Formula & Space group & System & Functional & Ionisation energy [eV] & lab value \\
\hline
Zn2Ni3O8 & C2/m & (110) surface, ending in O over O and Zn, from the bulk band edges & r2SCAN+U & 7.3 & - \\
orthorhombic thallium(III) fluoride (TlF3) & Pnma & (100) surface plane, terminated by F over 2 F, Tl and F, from the bulk band edges & DFT-r2SCAN & 10.7 & - \\
rhombohedral Ba2MgC6O6N6(0001) surface & R-3 & terminated by Ba over C3O3N3, from the bulk band edges & DFT-r2SCAN & 5.5 & - \\
tetragonal Ca3Ga2O6(001) surface & I4/mmm & terminated by O over Ca, from the bulk band edges & DFT-r2SCAN & 4.9 & - \\
cubic Ba2AlSbO6(100) surface & Fm-3m & terminated by half a plane of Ba2O2 over AlSbO4, from the bulk band edges & DFT-HSE06 & 5.2 & - \\
Cs4TlSbCl12 & I41/amd & (101) surface, ending in half a plane of Cs2Cl2 over TlCl4, from the bulk band edges & DFT-HSE06 & 7.2 & - \\
Ba2BiTaO6 & C2/m & (111) surface, ending in O over O and O, from the bulk band edges & DFT-r2SCAN & 4.9 & - \\
zavaritskite (bismuth oxyfluoride) & - & (101) surface plane, terminated by F over O, from the bulk band edges & DFT-HSE06 & 7.5 & - \\
Ba3CaRuO6 & R-3c & (10-11) surface, ending in Ba over O, from the bulk band edges & DFT-HSE06 & 3.3 & - \\
triclinic AlPSe3S(1-11) surface & P1 & terminated by half a plane of Se over AlP, from the bulk band edges & DFT-HSE06 & 7.5 & - \\
orthorhombic antiperovskite Ba3GeO(010) surface & - & terminated by half a plane of Ba over O, from the bulk band edges & r2SCAN+rVV10 & 1.9 & - \\
triclinic CuGeF6(111) surface & P-1 & terminated by F over 2 F, from the bulk band edges & DFT-HSE06 & 10.2 & - \\
monoclinic SrIrO4(001) surface & C2/c & terminated by O over O and SrIr, from the bulk band edges & DFT-r2SCAN & 6.0 & - \\
fluorite ceria(110) surface & - & terminated by CeO2 over CeO2, from the bulk band edges & DFT-r2SCAN & 5.4 & CeO2 (Fm-3m): ionisation energy = 7.55 eV (film, (111) face, photoelectron spectroscopy) \\
trigonal La6FeGe2S14(10-10) surface & P3 & terminated by S over S, La, GeS, LaS, S, La, S, S and Fe, from the bulk band edges & DFT-r2SCAN & 5.0 & - \\
trirutile Al2TeO6(100) surface & - & terminated by 3 O over Al2Te, from the bulk band edges & DFT-HSE06 & 9.7 & - \\